First-principles data

At the DFT-LDA level, AlGa$_2$InSb$_4$ in Pmm2, No. 25 shows a calculated band gap of 0.00 eV.
In experiments on Mo2S3Se (alloy, P63/mmc), the optical gap is 1.79 eV (1 layer, photoluminescence). According to HSE06@PBE, Mo$_2$S$_3$Se in P-3m1, No. 164 (biaxial ε$_∥$ = +1%, (0001) plane) has a calculated band gap of 0.99 eV.
According to r2SCAN+rVV10, Zr$_3$HfS$_8$ in P-42m, No. 111 has a calculated band gap of 1.24 eV.
Experiment gives SiSe2 (phase not stated) a band gap of 2.4 eV. According to GLLB-SC, SiSe$_2$ in P6$_2$22, No. 180 has a calculated band gap of 2.15 eV.
At the HSE06@PBE level, GeSiO$_4$ in P6$_3$mc, No. 186 shows a calculated band gap of 6.21 eV.
At the DFT (PBEsol) level, Y2InN3 in P-3m1 (at 10 GPa) shows a calculated band gap of 1.21 eV.
At the DFT (PBEsol) level, MoWGeSi$_3$ in Amm2, No. 38 (+1% uniaxial deformation along [100]) shows a calculated band gap of 0.00 eV.
According to r2SCAN meta-GGA, BiMg$_2$Cl in R3m, No. 160 has a calculated band gap of 0.67 eV.
Experimentally, unstrained MgSiAs2 (I-42d) has a band gap of 1.83 eV. At the HSE06@PBE level, MgSiAs$_2$ in I-42d, No. 122 (at the lattice parameters of MgSiP$_2$) shows a calculated band gap of 1.42 eV.
According to HSE06@PBE, Zr$_2$SrBaO$_6$ in Amm2, No. 38 (applied [100]–[010] shear of +3.38%) has a calculated band gap of 5.02 eV.
At the PW91+U level, CuAlSiSe4 in I-4 shows a calculated band gap of 2.02 eV.
In the lab, OsAs2 (Pnnm) shows an optical gap of 0.9 eV (at 300 K, by optical reflection, on a polycrystal). According to DFT (PBE), marcasite-type OsAs$_2$ (biaxial ε$_∥$ = +0.5%, (010) plane) has a calculated band gap of 0.55 eV.